Ba₂MgMoN₄ (space group I4̄, #82)
functional: HSE06
calculated minimum direct band gap: 2.97 eV

O₈Te₃Zn₂ (space group C2/c, #15)
functional: r²SCAN
formation energy from the elements: -1.3 eV atom⁻¹
observed: formation enthalpy -1722 kJ/mol (powder, 298.15 K, acid-solution calorimetry in 5 N HCl)

CuNi₃O₄ (space group Pm3̄m, #221)
functional: r²SCAN
calculated bandgap: 0.0 eV

H₃KPtRb₂ (space group P4/mmm, #123)
functional: r²SCAN
ε∞ (r2SCAN): 3.82

Li2MgI4 (space group I-42m)
functional: DD-r2SCANH with spin-orbit coupling
calculated bandgap: 6.0 eV

K2ZnGeO4 (space group I-4)
functional: r²SCAN
D_calc: 3.84 g/cm^3
energy above the convex hull of competing phases: -23 meV per atom
E_coh: 4.18 eV atom⁻¹

ordered Na₀.₅Li₀.₅F (space group R3̄m, #166)
functional: r²SCAN
net spin moment: 0.0 Bohr magnetons per atom

PdSnTe (space group F-43m)
functional: r²SCAN
volume-normalized absorption cross-section of a small spherical particle in water, averaged over λ = 400–700 nm: 11.9 μm² per μm³

Be₂Br₆Zn (space group Pmm2, #25)
functional: r2SCAN+rVV10
ε(0): 6

Au3TaTe4 (space group P-43m)
functional: r2SCAN+rVV10
calculated bandgap: 1.4 eV

YIr2Si2 (space group I4/mmm)
functional: linear response in PBEsol
dimensionless e-ph coupling constant: 0.32

GeIY (space group P3̄m1, #164)
functional: r2SCAN+rVV10
energy above the convex hull of competing phases: 85 meV per atom
DOS(EF): 0.33 per eV per atom

CdP₂Si (space group Pca2₁, #29)
functional: r2SCAN, of the electrons alone, at long wavelengths
Δn: 0.028
n: 3.097
observed: CdP2Si (I-42d): size of the birefringence 0.051 (at 2066 nm, 300 K, negative birefringence (ne < no)), refractive index 3.16 (at 1067 nm, in the basal plane, quoted index for the OPO signal beam)

SrZn2 (space group Imma)
functional: PBEsol
formation energy from the elements: -0.2 eV atom⁻¹

BrClOV (space group C2, #5)
functional: r2SCAN+rVV10
conduction-band effective mass: 2.12 m0

Al₃Li₅P₂Si₂ (space group P4̄m2, #115)
functional: a calculation of effective masses (r2SCAN on HSE06's structure, without spin-orbit coupling)
direction-averaged hole mass: 0.39 m0
electron DOS mass: 0.36 m0
minimum directional electron effective mass: 0.24 m0
effective electron mass mn* in the direction of largest mass: 0.63 m0
energy separation to the next conduction band at the CBM: 0.07 eV
hole density-of-states effective mass: 1.17 m0